Computed values

## (100) Cs<sub>2</sub>ZrW<sub>3</sub>O<sub>12</sub> surface [C2]
r2SCAN+rVV10 results
surface energy γ: 2.4 J m⁻²

## AgAlTe<sub>2</sub> [I-42d]
full matrix elements in PBEsol, on HSE06's bands results
electron mobility calculated with full electron–phonon matrix elements: 1200 cm² V⁻¹ s⁻¹
hole mobility μ<sub>h</sub> (full matrix elements): 190 cm² V⁻¹ s⁻¹

## Na<sub>2</sub>LiInP<sub>2</sub> [Ibam]
HSE results
computed energy band gap: 1.8 eV

## Ac<sub>5</sub>Rh<sub>2</sub>O<sub>12</sub> [C2/m]
r²SCAN results
phonon mean free path at which the normalized cumulative κ<sub>L</sub> reaches 0.5 (BTE with r2SCAN, T = 300 K): 60.1 nm
four-phonon (4ph) share of scattering among the phonons responsible for heat transport at 300 K from the Peierls–Boltzmann equation in r2SCAN: 3.8 %

## (11-1) PbBiVO<sub>5</sub> surface [C2/m]
r²SCAN results
surface energy γ: 0.3 J m⁻²

## Rh<sub>4</sub>Zn<sub>3</sub>Sb [Im-3m]
r²SCAN results
density ρ: 10.70 g/cm³
energy above the lowest-energy combination of other phases: 11 meV atom⁻¹
energy of cohesion: 4.09 eV per atom
total DOS at the Fermi energy: 0.23 per eV per atom

## Ga<sub>2</sub>VO<sub>4</sub> [P4<sub>1</sub>22], temperature: 300, mass of: V, mass: 146.0
Boltzmann equation in r2SCAN+U, with V's mass set to 146 results
average phonon linewidth-to-frequency ratio at 300 K from the r2SCAN+U Boltzmann transport equation with the mass of one element modified: 0.94 %
interband tunnelling share of the lattice thermal conductivity at 300 K (Boltzmann equation, r²SCAN+U, modified mass for one element): 1.35 %
τ<sub>4ph</sub>⁻¹/τ<sub>tot</sub>⁻¹ of heat-carrying modes (300 K, BTE, r²SCAN+U, modified mass for one element): 2.3 %
mean free path Λ<sub>50</sub> at which the normalised cumulative κ<sub>lat</sub> reaches 0.5 (r²SCAN+U BTE, one element's mass modified, T = 300 K): 265.3 nm

## La<sub>2</sub>Pd<sub>15</sub>Ag<sub>2</sub> [R-3m]
r²SCAN results
atomic volume: 17 Å³/atom

## KNdPdO<sub>3</sub> [C2/m]
HSE results
remark: 4f levels left out
computed min. direct gap: 2.62 eV

## alpha-Al<sub>2</sub>O<sub>3</sub> [R-3c]
GW (G0W0 from r2SCAN) results
computed energy band gap: 9.7 eV
experiment: band gap = 8.8 eV (α, 300 K)

## ZnCrF<sub>5</sub> [P-1]
r2SCAN+U results
ΔH<sub>f</sub>: -2.8 eV per atom

## Ba<sub>3</sub>Cu<sub>4</sub>As<sub>4</sub> [C2/m]
r²SCAN results
modulus of rigidity: 29 GPa
Young's modulus: 72 GPa

## Na<sub>2</sub>CrO<sub>4</sub> [Cmcm]
HSE06 with independent particles, at long wavelengths results
static birefringence Δn (HSE06, IPA): 0.016
long-wavelength refractive index (HSE06-IPA): 1.86
experiment: refractive index = 1.765 (powder, at 589 nm, least principal value, grain immersion in white light)

## MgCd4O5 [I-4]
TASK results
computed E<sub>g</sub>^dir − E<sub>g</sub> (TASK): 0.00 eV

## Sc8HfN6 [R-3], (2-1-16) surface
r²SCAN results
work function: 2.5 eV

## Ag<sub>2</sub>InGaS<sub>4</sub> [I-4], temperature: 300
HSE results
largest principal value of the lattice thermal conductivity tensor at 300 K (HSE06, phonon BTE): 1.39 W m⁻¹ K⁻¹
Tr(κ<sub>L</sub>)/3 of the isotope-pure crystal at 300 K from the phonon Boltzmann equation with HSE06: 1.36 W m⁻¹ K⁻¹
Γ<sub>4ph</sub>/Γ<sub>total</sub> of heat-carrying modes (300 K, BTE, HSE06): 29.7 %
Λ at κ<sub>cum</sub>/κ<sub>L</sub> = 0.5 (HSE06 phonon BTE, 300 K): 48.5 nm
BTE-calculated a-axis lattice thermal conductivity κ<sub>L</sub> at T = 300 K at the HSE06 level: 1.39 W m⁻¹ K⁻¹
κ<sub>lat</sub> along the b axis at 300 K from the phonon Boltzmann equation in HSE06: 1.39 W m⁻¹ K⁻¹

## Cd<sub>2</sub>(SO<sub>4</sub>)(OH)<sub>2</sub> [C2/c]
HSE results
computed energy band gap: 4.5 eV

## Cu4MnTe4 [C2/m]
r2SCAN+U results
ΔH<sub>f</sub>: -0.1 eV per atom

## Rb<sub>3</sub>Ga<sub>2</sub>As<sub>2</sub> [Immm]
LDA results
atomic volume: 30 Å³/atom

## λ-MnO<sub>2</sub>
r2SCAN+U results
ΔH<sub>f</sub>: -1.8 eV per atom
experiment: MnO2 (β, P42/mnm): formation enthalpy = -520 kJ/mol (298.15 K)

## Sc3Se3S [I4132]
r2SCAN+rVV10 results
atomic volume: 22 Å³/atom

## Sr<sub>2</sub>ZnAl [Amm2]
r²SCAN results
atomic volume: 32 Å³/atom

## NaNbSe<sub>2</sub> [P6<sub>3</sub>/mmc]
derived from AMSET without the carriers' screening of phonons (r2SCAN's bands fitted to HSE06's, with spin-orbit coupling), and from the phonons' Boltzmann equation (r2SCAN+rVV10) results
peak p-type ZT at 600 K with the lattice thermal conductivity scaled from 300 K: 0.322

## PbSiO<sub>4</sub> [P3<sub>1</sub>21]
HSE results
computed energy band gap: 3.0 eV

## Ho<sub>2</sub>Co<sub>15</sub>Ni<sub>2</sub> [R-3m]
r²SCAN results
incompressibility: 161 GPa

## CdAlSbTe [Pca2<sub>1</sub>]
r2SCANh results
magnetization M: 0.0 μB/atom

## SrP<sub>3</sub> [C2/m]
derived from AMSET without the carriers' screening of phonons (r2SCAN's bands fitted to HSE06's, with spin-orbit coupling), and from the phonons' Boltzmann equation (r2SCAN) results
peak n-type ZT at 600 K with the lattice thermal conductivity scaled from 300 K: 0.448

## (100) La<sub>2</sub>CdO<sub>4</sub> surface [Fd-3m]
r²SCAN results
surface energy γ: 0.6 J m⁻²

## Y<sub>3</sub>Si<sub>2</sub> [P4/mbm]
r2SCAN+rVV10 results
atomic volume: 24 Å³/atom

## (110) CaCd<sub>3</sub>Se<sub>4</sub> surface [I-42m]
r2SCAN+rVV10 results
surface energy γ: 0.5 J m⁻²

## SrMg2N2 [P-3m1]
r2SCANh results
computed energy band gap: 3.1 eV

## L21 Fe<sub>2</sub>MnGe
r²SCAN results
incompressibility: 134 GPa